Computed values

optB86b-vdW predicts that rock-salt VC in Fm-3m, no. 225 has an electronic DOS in a window of about ±0.2 eV centered on the Fermi energy of 0.566 states/eV per atom and a mean Fermi velocity ⟨vF⟩ of 4.643 10⁵ m/s.

PET-OMAD-S (machine-learned potential) gives rhombohedral MgSiSb2 in R3m, no. 160 (remark: doubtful: it includes the strain energy of another functional's geometry) a heat of formation of 0.10 eV per atom.

PBE gives cubic CoCu in Pm-3m, no. 221 an electronic DOS in a window of about ±0.2 eV centered on the Fermi energy of 0.929 states/eV per atom, a mean Fermi velocity ⟨vF⟩ of 3.036 10⁵ m/s, a spin polarization around the Fermi energy of -67.94 %, a highest spin moment of any atom of 1.502 μB and an energy difference ΔE with respect to the P2/m phase of 134.1 meV per atom.

HSE06 gives orthorhombic Ca2Cr2O5 in Pbam, no. 55 (remark: not the ground state) a highest spin moment of any atom of 2.832 μB.

LDA predicts that trigonal Sn2Hf2S7Se in P3m1, no. 156 has a hole effective mass (harmonic mean over directions) of 0.528 m_0.

HSE06 predicts that orthorhombic Hf2ZrTiO8 in Cmm2, no. 35 (uniaxially strained by -3% along [100], zero transverse strain) has a calculated smallest direct gap of 4.264 eV.

PBE gives zircon LuVO4 ([001] axis strained uniaxially by +4.5%) a calculated Eg of 2.79 eV. Experimentally, unstrained LuVO4 (I41/amd) has a band gap of 3.8 eV (single crystal).

PBE gives orthorhombic Hf3ZrO8 in Amm2, no. 38 an energy relative to the I-42m ordering of -0.090 meV per atom.

LDA predicts that trigonal ScYAl2O6 in P-3m1, no. 164 (biaxial ε∥ = +1.6%, (11-20) plane) has a CBM effective mass of 0.43 m_0.

PBEsol gives tetragonal BaTiO3 a calculated smallest direct gap of 2.229 eV. Measurements on BaTiO3 (P4mm) find a smallest direct gap of 3.05 eV (298 K, optical absorption).

r2SCAN gives orthorhombic Mg2NiH4 in Cmmm, no. 65 an electronic DOS in a window of about ±0.4 eV centered on the Fermi energy of 0.133 states/eV per atom.

PET-OMat-S (machine-learned potential) gives rhombohedral Ru2CoPtSi8 in R3m, no. 160 (remark: without LO-TO splitting) a top zone-centre optical mode of 361 cm^-1.

PBE gives TbCo4B in P6/mmm a lattice constant a of 5.014 angstrom and a cell parameter along the c axis of 6.818 angstrom. Measurements on it find a = 4.998 Å (CeCo4B type, 298 K).

PBEsol gives hexagonal NiSe (biaxial ε∥ = +2%, (0001) plane) a perpendicular strain ε⊥ along the (0001) normal of -1.893 %.

LDA predicts that monoclinic HfZrTa2Te8 in P2/m, no. 10 ([010] axis strained uniaxially by +2.4%) has an electronic DOS in a window of about ±0.4 eV centered on the Fermi energy of 0.486 states/eV per atom.

PBEsol gives monoclinic Ga2AsP in Cm, no. 8 ([001] axis strained uniaxially by -2%) a hole effective mass (harmonic mean over directions) of 0.203 m_0, an E_strain of 4.573 meV per atom and a uniaxial stress (tension positive) of -3.331 GPa.

LDA predicts that trigonal CrTaNb4N6 in P3m1, no. 156 (same cell size and shape as TiTaNb4N6) has a net magnetization of 0.00 μB/atom.

PET-OMAD-S (machine-learned potential) predicts that SiSn in P3m1 has a heat of formation of 0.14 eV per atom.

PBE+U gives tetragonal Eu2Zr2Si3Sb5 in P-4m2, no. 115 a lattice constant a of 3.879 angstrom and a cell parameter along the c axis of 19.61 angstrom.

PBEsol gives monoclinic MgZnW2O8 in P2, no. 3 ([001] axis strained uniaxially by +1%) (remark: doubtful) a hole effective mass (harmonic mean over directions) of 2.304 m_0.

PBEsol gives rhombohedral Nb2W2Mo3 in R3m, no. 160 (5 GPa) an electronic DOS in a window of about ±0.2 eV centered on the Fermi energy of 0.788 states/eV per atom.

PET-OMAD-S (machine-learned potential) predicts that hexagonal YZn3PAs2 in P-6m2, no. 187 (biaxial ε∥ = +2.25%, (11-20) plane) has an E_strain of 8.064 meV per atom and an avg. in-plane stress (+ = tension) of 2.220 GPa.

rev-vdW-DF2 predicts that orthorhombic Pb4S3Se in Imm2, no. 44 has a volume of 26.7 Å^3/atom.

PBE gives rhombohedral ScGa2AlO6 in R3, no. 146 a heat of formation of -2.53 eV per atom.

PW91 gives hexagonal TaAs in P-62m, no. 189 an electronic DOS in a window of about ±0.2 eV centered on the Fermi energy of 0.382 states/eV per atom.

PBE predicts that rhombohedral PbCO3 in R3m, no. 160 (remark: without LO-TO splitting) has a top zone-centre optical mode of 1337 cm^-1. As measured, PbCO3 (Pnma) has a highest zone-centre phonon of 1477 cm⁻¹ (298 K, Raman spectroscopy).

r2SCAN gives Ni4SiGe3 in Pmn21 (+3% uniaxial strain along [001]) an electronic DOS in a window of about ±0.4 eV centered on the Fermi energy of 0.317 states/eV per atom and a uniaxial stress (tension positive) of 2.963 GPa.

MACE-MPA-0 (machine-learned potential) predicts that orthorhombic MgSc2V2Cd in Cmmm, no. 65 has a volume of 19.6 Å^3/atom.

PBEsol gives cubic ZnTe in F-43m, no. 216 ((110) biaxial strain, ε∥ = +1.5%, ε⊥ = 0) a mean nearest-neighbour distance of 2.648 angstrom, a distance from zinc to the closest atom in its first coordination shell of 2.648 angstrom and a distance from zinc to the furthest atom in its first coordination sphere of 2.658 angstrom.

HSE06@PBE predicts that Cd2SiO4 in Pbam has a calculated Eg of 2.62 eV.

LDA predicts that tetragonal ZrTiO4 in P-4m2, no. 115 has a calculated smallest direct gap of 2.383 eV. Measurements on ZrTiO4 (alloy, Pbcn) find a band gap of 3.65 eV (diffuse reflectance at room temperature).

MACE-MPA-0 (machine-learned potential) predicts that trigonal GaAlN2 in P3m1, no. 156 has an energy difference ΔE with respect to the R3m phase of -4.06 meV per atom.